First-principles data

LiPd2Cd (space group Fm-3m) was studied in DFT (PBEsol), where its density of states within about 0.2 eV of the Fermi level equals 0.187 states/eV per atom and its mean Fermi velocity equals 10.12 10⁵ m/s. Within revPBE, YScIn2N4 (space group Cm) (biaxial ε_∥ = -2%, (100) plane) is found to have a computed band gap of 1.34 eV. Hf2SnO6 (space group P-3m1) (pressure: 5 GPa) was studied in PET-MAD-S 1.6+D3(BJ) (machine-learned potential), where its volume equals 10.5 Å³/atom. Within PET-OMAD-S (machine-learned potential), GaAl2NP2 (space group Imm2) is found to have an elastic Debye temperature of 525.8 K. Within AM05, Fe3PtB2 (space group Fmm2) is found to have a density of states within about 0.2 eV of the Fermi level of 0.649 states/eV per atom, a spin polarisation near the Fermi level of -22.05 % and a largest spin moment on one atom of 1.976 μB. Within PET-MAD-S 1.6+D3(BJ) (machine-learned potential), Br2Cl3F3 (space group Cm) is found to have a shear modulus (Hill average) of 8.48 GPa, a Young's modulus (Hill average) of 21.36 GPa and a Poisson's ratio (Hill average) of 0.259. Within DFT (LDA), α-magnesium sulfate is found to have a volume of 10.7 Å³/atom. As measured, MgSO4 (Cmcm) has a volume of 10.96 Å³/atom (4 K, diffraction). anatase TiO2 (space group I41/amd) (+3% biaxial strain in the (001) plane) was studied in DFT (PBEsol), where its energy relative to the unstrained cell equals 18.24 meV/atom and its mean in-plane stress, positive in tension equals 8.768 GPa. Within DFT (r2SCAN), HgZnSe2 (space group R3m) (remark: without LO-TO splitting) is found to have a top optical phonon of 210 cm-1. Within Vashishta (force field), silica (space group P6_422) (+1.6% biaxial strain parallel to (0001), zero out-of-plane strain) (remark: without LO-TO splitting) is found to have a top optical phonon of 550 cm-1. In the lab, unstrained SiO2 (rutile (stishovite), P42/mnm) shows a highest zone-centre phonon of 967 cm⁻¹ (Raman scattering). Within DFT (PBE), copper aluminum disulfide (space group P6_3/mmc) (lattice parameters set to CuGaS2 values) is found to have a computed smallest direct gap of 1.684 eV. Measurements on unstrained CuAlS2 (I-42d) find a band gap of 3.49 eV (300 K, optical). MnIn2O4 (space group Fd-3m) (+1.5% biaxial strain parallel to (001), zero out-of-plane strain) was studied in PBE+U, where its computed smallest direct gap equals 0.937 eV.